Simulation summary

With DFT-PBEsol, we obtain for tetragonal In$_{2}$Co$_{2}$Ir$_{2}$ZrHf (P$\bar{4}$m2) (biaxially strained by -2.4% in the (001) plane) a lattice constant a of 4.375 Å, a c-axis length of 6.597 Å, a theoretical density of 13.18 g/cm^3, a nearest-neighbor distance averaged over all atoms of 2.734 Å, a smallest first-neighbour distance of indium of 2.728 Å and a maximum distance from In to its first-shell neighbors of 2.751 Å.

With DFT-r2SCAN, we obtain for YRh2B2C (I4/mmm) a lattice constant a of 3.768 Å, a c-axis length of 10.35 Å, a theoretical density of 7.422 g/cm^3, a nearest-neighbor distance averaged over all atoms of 1.917 Å, a smallest first-neighbour distance of rhodium of 2.178 Å and a maximum distance from Rh to its first-shell neighbors of 2.178 Å.

Calculations on monoclinic Au$_{2}$Ag$_{4}$Pd$_{3}$Mn$_{2}$ (C2/m) (spin polarization neglected) with DFT-r2SCAN yield a lattice constant a of 8.771 Å, a length of lattice vector b of 3.873 Å, a c-axis length of 10.40 Å, a theoretical density of 12.27 g/cm^3 and a nearest-neighbor distance averaged over all atoms of 2.719 Å.

Calculations on rhombohedral CrRbSe$_{2}$ (R$\bar{3}$m) (moments aligned in the same direction) with DFT-PBEsol yield a lattice constant a of 3.822 Å, a c-axis length of 22.64 Å, a theoretical density of 5.138 g/cm^3 and a nearest-neighbor distance averaged over all atoms of 2.747 Å.

With DFT-r2SCAN, we obtain for Pd8CuAuIn6 (I4/mmm) a lattice constant a of 4.631 Å, a c-axis length of 25.13 Å, a theoretical density of 11.10 g/cm^3 and a nearest-neighbor distance averaged over all atoms of 2.784 Å.

With DFT-r2SCAN, we obtain for tetragonal PtB (I4/mmm) a lattice constant a of 3.819 Å, a c-axis length of 7.518 Å, a theoretical density of 12.47 g/cm^3, a nearest-neighbor distance averaged over all atoms of 1.937 Å, a smallest first-neighbour distance of boron of 1.707 Å and a maximum distance from B to its first-shell neighbors of 1.707 Å. Measurements on PtB (hexagonal, P63/mmc) find a density of 17.25 g/cm³ (theoretical density).

With r²SCAN+D3(BJ), we obtain for trigonal Pt$_{3}$Ti$_{2}$S$_{4}$Se$_{6}$ (P3m1) a lattice constant a of 3.603 Å, a c-axis length of 27.68 Å, a theoretical density of 6.846 g/cm^3, a nearest-neighbor distance averaged over all atoms of 2.472 Å, a smallest first-neighbour distance of selenium of 2.481 Å and a maximum distance from Se to its first-shell neighbors of 2.588 Å.

Calculations on orthorhombic AgCu$_{3}$Ni$_{6}$Ca$_{2}$ (Imm2) (-0.75% [001] uniaxial strain) with DFT-r2SCAN yield a lattice constant a of 4.969 Å, a length of lattice vector b of 8.104 Å, a c-axis length of 8.524 Å, a theoretical density of 7.070 g/cm^3, a nearest-neighbor distance averaged over all atoms of 2.498 Å and a smallest first-neighbour distance of calcium of 2.809 Å.

With DFT-r2SCAN, we obtain for rhombohedral Au$_{4}$B (R$\bar{3}$m) a lattice constant a of 6.069 Å, a c-axis length of 15.34 Å, a theoretical density of 16.26 g/cm^3 and a nearest-neighbor distance averaged over all atoms of 2.350 Å.

Calculations on trigonal PtTiSe$_{2}$Te$_{2}$ (P3m1) (+3% [1$\bar{1}$00] uniaxial strain) with r²SCAN+D3(BJ) yield a lattice constant a of 3.859 Å, a c-axis length of 11.68 Å, a theoretical density of 7.368 g/cm^3, a nearest-neighbor distance averaged over all atoms of 2.610 Å, a smallest first-neighbour distance of titanium of 2.563 Å and a maximum distance from Ti to its first-shell neighbors of 2.822 Å.

Calculations on monoclinic Cu$_{3}$Ag$_{5}$ (P2/m) (biaxially strained by -0.8% in the (001) plane) with DFT-r2SCAN yield a lattice constant a of 6.879 Å, a length of lattice vector b of 2.802 Å, a c-axis length of 6.989 Å, a theoretical density of 10.07 g/cm^3, a nearest-neighbor distance averaged over all atoms of 2.604 Å and a smallest first-neighbour distance of copper of 2.496 Å.

With r²SCAN+D3(BJ), we obtain for triclinic CH$_{3}$N$_{3}$O$_{2}$Se (P$\bar{1}$) (under an applied pressure of 6 GPa) a lattice constant a of 5.378 Å, a length of lattice vector b of 5.668 Å, a c-axis length of 7.051 Å, a theoretical density of 2.925 g/cm^3, a nearest-neighbor distance averaged over all atoms of 1.263 Å and a smallest first-neighbour distance of nitrogen of 1.125 Å.

With HSE06+D3, we obtain for triclinic C$_{4}$H$_{5}$N$_{3}$O$_{2}$ (P1) (under an applied pressure of 4 GPa) a lattice constant a of 3.633 Å, a length of lattice vector b of 5.406 Å, a c-axis length of 5.961 Å, a theoretical density of 1.868 g/cm^3, a nearest-neighbor distance averaged over all atoms of 1.167 Å and a smallest first-neighbour distance of carbon of 1.076 Å. Experimentally, C4H5N3O2 (P1) has a = 3.898, b = 5.723, c = 6.267 Å (single crystal, 104.8 K, single-crystal X-ray diffraction, on the paper's own axes).

With DFT-r2SCAN, we obtain for orthorhombic Pb$_{5}$Ge$_{2}$Sn$_{3}$ (Imm2) (biaxially strained by -1% in the (010) plane) a lattice constant a of 4.577 Å, a length of lattice vector b of 4.693 Å, a c-axis length of 33.05 Å, a theoretical density of 7.193 g/cm^3, a nearest-neighbor distance averaged over all atoms of 2.806 Å and a smallest first-neighbour distance of tin of 2.712 Å.

With DFT-r2SCAN, we obtain for monoclinic TiScNa$_{2}$O$_{4}$ (P2/m) (biaxially strained by +1.6% in the (001) plane) a lattice constant a of 5.462 Å, a length of lattice vector b of 3.138 Å, a c-axis length of 5.649 Å, a theoretical density of 3.676 g/cm^3, a nearest-neighbor distance averaged over all atoms of 2.182 Å and a smallest first-neighbour distance of titanium of 2.098 Å.

Calculations on orthorhombic Ti$_{2}$WNbO$_{8}$ (C222) with DFT-r2SCAN yield a lattice constant a of 5.570 Å, a length of lattice vector b of 8.806 Å, a c-axis length of 5.570 Å, a theoretical density of 6.084 g/cm^3 and a nearest-neighbor distance averaged over all atoms of 1.967 Å.